First-principles data

hexagonal ZrMoN2 (P-6m2) / GGA-PBE / volume per atom: 11.2 Å3/atom
hexagonal SnO2 (tin dioxide) (P6222) / MACE-MPA-0 (machine-learned potential) / volume per atom: 23.0 Å3/atom; vs experiment: SnO2 (P42/mnm): volume = 11.91 Å³/atom (diffraction)
hexagonal CrAl5 (P6322) / SCAN / DOS within ~0.4 eV of EF: 0.294 states/eV per atom
Fe2CoNi (P-6m2) / SCAN / DOS within ~0.2 eV of EF: 0.984 states/eV per atom / average band velocity magnitude at EF: 2.639 10⁵ m/s / spin polarisation of the electronic states near the Fermi level: -73.37 % / largest single-site spin moment (m_max): 2.671 μB